| Compound | Symmetry | experimental value | Functional | Remark | Heat of formation [eV/atom] |
|---|---|---|---|---|---|
| SnGe2SiO8 | Pmmm | - | PBE+D3(BJ) | doubtful: it includes the strain energy of another functional's geometry | -1.81 |
| Ge3Sn | R3m | - | SevenNet-0 (machine-learned potential) | - | 0.04 |
| WSnS2Se2 | P-6m2 | - | PET-OMat-S (machine-learned potential) | doubtful: it includes the strain energy of another functional's geometry | -0.25 |
| H2Sb2HfO6 | P-3m1 | - | PBE | doubtful: it includes the strain energy of another functional's geometry | -1.24 |
| HfTiN | Pmn21 | - | PBEsol | - | -1.53 |
| NbHf2MoC4 | Cmm2 | - | MACE-MPA-0 (machine-learned potential) | - | -0.19 |
| CuNiSeTe | R3m | - | PBEsol | - | -0.11 |
| GeSiO4 | Pmma | - | PBE | - | -2.14 |
| Hf9Mo3CrCo | P63/mmc | - | PBE | - | -0.15 |
| LaAgAl3 | I4mm | - | rev-vdW-DF2 | - | -0.47 |
| InGaP2 | P3m1 | - | MACE-MPA-0 (machine-learned potential) | - | -0.29 |
| Al6Sb5Bi | P-4m2 | - | PET-OMAD-S (machine-learned potential) | - | -0.08 |
| ZrPtSiP | P4/nmm | - | PBEsol | - | -0.78 |
| Ba2BiTaO6 | P4/mmm | - | vdW-DF2 | doubtful: it includes the strain energy of another functional's geometry | -2.78 |
| CuTi | Cmcm | CuTi (P4/nmm): formation enthalpy -19.2 kJ/mol (powder, high-temperature calorimetry) | AM05 | - | -0.02 |
| HfZr5N6 | C2/m | - | PET-MAD-S 1.6 (machine-learned potential) | - | -1.97 |
| CdZn4O5 | I-4m2 | - | r2SCAN | - | -1.54 |
| B2NSb | P-4m2 | - | PW91 | - | 0.52 |
| Ag6SiMoO8 | R3 | - | PBE | - | -1.05 |
| Al3B5C | Amm2 | - | SevenNet-0 (machine-learned potential) | - | 0.01 |
| WCu | Pm-3m | - | PBEsol | - | 0.61 |
| ZrHfN2 | P-6m2 | - | PBE | - | -1.70 |
| Mg2CdZn2O5 | R3m | - | PBE+D3 | doubtful: it includes the strain energy of another functional's geometry | -1.80 |
| Cs4CaPb3Br12 | Im-3m | - | MACE-MPA-0 (machine-learned potential) | - | -1.62 |